Simulation summary

1. orthorhombic ordered Cd0.5Mg0.25Zn0.25Se (P222_1, no. 17): PBE0@PBE calculated lowest direct band-gap energy E_dir 2.863 eV
2. In2GaAlP4 (P-4m2), -0.5% biaxial strain in the (001) plane: DFT (PBEsol) conduction-band effective mass 0.12 m0
3. Y3Al2 (P42/mnm), -1.2% uniaxial strain along [001]: SevenNet-l3i5 (machine-learned potential) cell volume per atom 25.9 Å^3/atom
4. ScGe2SbTe5 (P3m1): rev-vdW-DF2 harmonic average of the effective mass of holes over crystal directions 0.108 m0
5. rhombohedral Al2O3 (R-3, no. 148), (0001) biaxial strain, ε = -1.5%: GW (G₀W₀@PBE) calculated lowest direct band-gap energy E_dir 8.669 eV [expt.: unstrained Al2O3 (sapphire, R-3c): band gap = 9.0 eV (300 K)]
6. Pt4SiGe3 (Pm), +2% biaxial strain in the (100) plane: optB88-vdW electronic density of states near the Fermi level (within about 0.2 eV) 0.331 states/eV per atom, E(ε) − E(0) 6.997 meV per atom, mean in-plane stress σ∥ (positive = tensile) 3.074 GPa
7. hexagonal Sr3BPO3 (P6_3/mmc, no. 194): DFT (PBEsol) formation energy from the elements -2.39 eV atom⁻¹
8. K6ZnTe4 (P63mc), +1% biaxial strain in the (0001) plane: DFT (PBE) cell volume per atom 40.6 Å^3/atom
9. trigonal CoPd (P3m1, no. 156), (11-20) biaxial strain, ε = +2%: RPBE net spin moment 1.07 Bohr magnetons per atom [expt.: unstrained CoPd (phase not stated): saturation moment per atom = 1.16 μB]
10. orthorhombic TaMo (Cmmm, no. 65): PET-OMat-S (machine-learned potential) (remark: without LO-TO splitting) highest Γ-point phonon frequency 207 1/cm
11. cubic AgTaO3 (Pm-3m, no. 221): HSE06@PBE calculated lowest direct band-gap energy E_dir 4.199 eV
12. pyrite-type OsSe2: BLYP cell volume per atom 19.8 Å^3/atom [expt.: volume = 17.52 Å³/atom (diffraction)]